First-principles data

Within DFT-r2SCAN, SnIn2Se4 in I-4m2, #119 is found to have a density of states within about 0.2 eV of the Fermi level of 0.213 states/eV per atom.

Within AM05, Al2HfCN2 in I4/mmm, #139 is found to have a density of states within about 0.2 eV of the Fermi level of 0.028 states/eV per atom.

Within optB88-vdW, LuYZrTa in Pmm2, #25 is found to have a density of states within about 0.2 eV of the Fermi level of 0.978 states/eV per atom and a mean Fermi velocity of 2.525 10⁵ m/s.

IrCuAl6 in P-6m2, #187 was studied in revPBE, where its density of states within about 0.2 eV of the Fermi level equals 0.340 states/eV per atom.

Experiment gives Sr3Fe2O5 (Immm) an ordered moment of 2.76 μB (for Fe, at 1.4 K, by neutron diffraction, on a powder). Sr3Fe2O5 in Immm, #71 was studied in DFT (LDA), where its density of states within about 0.2 eV of the Fermi level equals 0.487 states/eV per atom, its spin polarisation near the Fermi level equals -69.19 % and its largest spin moment on one atom equals 2.296 μB.

HfZrTiN3 in P3m1, #156 (+0.5% equibiaxial strain in (0001)) was studied in vdW-DF-C09, where its density of states within about 0.2 eV of the Fermi level equals 0.334 states/eV per atom.

Pt2Pd4GeSi2 in Amm2 (-0.8% uniaxial strain along [001]) was studied in DFT-PBE, where its density of states within about 0.2 eV of the Fermi level equals 0.222 states/eV per atom, its energy relative to the unstrained cell equals 0.276 meV/atom and its uniaxial stress, positive in tension equals -0.633 GPa.

Within TPSS, indium mononitride in P-6m2, #187 is found to have a density of states within about 0.2 eV of the Fermi level of 0.152 states/eV per atom, a mean Fermi velocity of 3.949 10⁵ m/s and an energy relative to the wurtzite structure of 472.7 meV/atom.